Simulation summary

vdW-DF-C09 gives a neutral P vacancy (site 6 of 6) in In2Ga2P3As (Pm) (32-atom cell) a calculated energy gap between occupied and unoccupied states of 0.000 eV.

Measurements on bulk SiO2 (P42/mnm) find an optical gap of 8.75 eV (single crystal, 290 K, optical absorption threshold). HSE06 predicts that the (001) surface of stishovite (SiO2) (9.4-Å-thick slab) has a calculated minimum direct energy gap of 4.516 eV.

rMS-RPBEl predicts that HfTa2Al2 (P4/mbm) has a DOS within ~0.2 eV of EF of 0.523 states/eV per atom.

HSE06 gives C substituting for N (site 1 of 3) in InGa3Al2N6 (C2) (1 in 18) (remark: doubtful) a calculated largest energy gap near the Fermi level of 1.402 eV.

HSE12s gives In4Bi(001) surface (C2/m) (5.5-Å-thick slab) (remark: doubtful) an electron work function of 3.9 eV.

r2SCAN predicts that Zr4PtGa(100) surface (I422) (10.0-Å-thick slab) has a DOS within ~0.2 eV of EF of 1.147 states/eV per atom.

PBEsol predicts that CuZrF6(001) surface (C2/m) (4.1-Å-thick slab) has a surface formation energy of 0.2 J m⁻².

r2SCAN gives a (100)-oriented slab of YCo2BGe (thickness ≈ 7 Å, indices referred to the ordered cell, Ni substituted for the outermost Co) an electron work function of 3.6 eV.

PBEsol gives TaZn3(0001) surface (P63/mmc) (20.0-Å-thick slab) a calculated band-gap energy of 0.0 eV.

HISS gives the (110) surface of Nb3IrPt2 (P4/mmm) (4.0 Å film) a DOS within ~0.2 eV of EF of 0.741 states/eV per atom.

r2SCAN gives a free-standing 2D crystal of Ta3Mo3S5NSe6 (middle pair) (remark: doubtful: the reference from which the result counts may be unsound) a pair interaction energy E_int (negative values indicate attraction) of -0.526 eV.

PBEsol gives La2Au2Ga(100) surface (P4/mbm) (7.9-Å-thick slab) an electron work function of 3.2 eV.

PBEsol predicts that BaLaNi2As2 (P-3m1) has a DOS within ~0.4 eV of EF of 0.665 states/eV per atom.

PBEsol gives the (100) surface of RuIr2Co (I4/mmm) (7.5 Å film) (remark: doubtful) an electron work function of 5.3 eV.

HISS predicts that Mg2SiO4(001) surface (Fddd) (13.5-Å-thick slab) has an ionisation energy of 8.6 eV.

r2SCAN predicts that TiP2O6F2 (P-3m1) (remark: doubtful: it includes the strain energy of another functional's geometry) has a formation energy from the elements of -2.8 eV per atom.